Simulation summary

Zn substituting for Ga in InGaPSb (R3m) (1 in 7) was studied in DFT-PBE, where its lattice parameter a equals 4.239 angstrom, its c-axis lattice parameter equals 21.61 angstrom, its ⟨dNN⟩ (dopant site, 4-fold coordination) equals 2.572 angstrom and its relative change in mean atomic volume equals -1.315 %.
Within HSE06@PBE, the monoclinic ordered GaP0.25As0.25Sb0.5 (010) surface (Cm, No. 8) (8.3 Å thick layer) is found to have a valence band maximum below the vacuum level of 5.1 eV.
Within DFT-PBEsol, ferroelectric LiNbO3 (R3c) is found to have a formation energy per atom of -2.7 eV atom⁻¹. Experiment gives it a formation enthalpy of -1342 kJ/mol (rhombohedral, powder, 298 K, oxide melt solution calorimetry with thermochemical cycle).
Within PBEsol+D3(BJ), a neutral O vacancy in MgZnO2 (R-3m) (64-atom cell, from the pure elements) (remark: doubtful: it includes the strain energy of another functional's geometry) is found to have a ΔEf of 5.4 eV.
Within DFT-PBEsol, Ta-site Pb in tetragonal ordered Nb0.5Ta0.5C (P4/mmm, No. 123) (substitution level 1/8) is found to have a near-Fermi-level density of states (DOS, window half-width ≈ 0.4 eV) of 0.347 states/eV per atom.
Within DFT-PBE, Sn-site Bi in rhombohedral K2Sn2O3 (R-3m, No. 166) (substitution level 1/8) (remark: doubtful) is found to have a computed largest gap near EF of 0.793 eV.
Within SCAN, the CsCl-type ScRh (110) surface (13.5 Å thick layer) is found to have a work function of 4.1 eV.
orthorhombic LiYAlSi2 (Imm2, No. 44) was studied in PET-OMat-S (machine-learned potential), where its Hill shear modulus equals 29.93 GPa and its polycrystalline Young's modulus (Hill) equals 77.98 GPa.